Computed values

With r²SCAN+rVV10, we obtain for rhombohedral GeSe (R-3m) a bulk modulus of 33 GPa. In experiments on GeSe (Pnma), the bulk modulus is 37.9 GPa.